Computed values

Compound; Space group; System; Method; Remark; V/N [Å³ per atom]; experiment
Rb2NaBaF6; Fm-3m; -; r2SCAN; -; 20.2; -
tetragonal AlGaS5; I-4, #82; -; PBEsol; -; 20.1; -
tetragonal Si5C; I-4m2, #119; at a pressure of 2.5 GPa; mBEEF; -; 16.0; -
orthorhombic SrAg2GeSi; Fmm2, #42; -; HSE06; -; 21.0; -
rhombohedral LiBiTe2; R-3m, #166; -; PET-OMAD-S (machine-learned potential); -; 28.4; -
orthorhombic Ir2CuMg; Cmm2, #35; -; PBEsol; doubtful: it relaxed to a cell whose proportions differ from the given one's by over 8%; 14.2; -
monoclinic K2N2F; C2/m, #12; -; PBEsol; -; 18.1; -
tetragonal CuAuSn; I4/mmm, #139; under uniaxial strain of +4.5% in the [110] direction; MACE-MPA-0 (machine-learned potential); -; 19.1; -
rhombohedral HgZnSSe; R3m, #160; ε_biax = -1.5% in the (0001) plane; r2SCAN; -; 23.8; -
BaV2O6; C222; -; MACE-MPA-0 (machine-learned potential); -; 16.8; -
orthorhombic Nb5Pt; Cmmm, #65; -; HSE06; -; 17.2; -
cubic AlPd3; Pm-3m, #221; -; HSE06; -; 14.5; -
MgCuIn; F-43m; -; MS2; -; 19.7; -
T2-MgAl2C2; P-3m1, #164; -; PBEsol; -; 11.4; volume 11.49 Å³/atom (298 K, diffraction)
trigonal HfTiSe2Te2; P-3m1, #164; under uniaxial strain of +1% in the [11-20] direction; r2SCAN+D3(BJ); -; 26.0; -
Mg2NbPd2Au; I4/mmm; -; r2SCAN; -; 16.2; -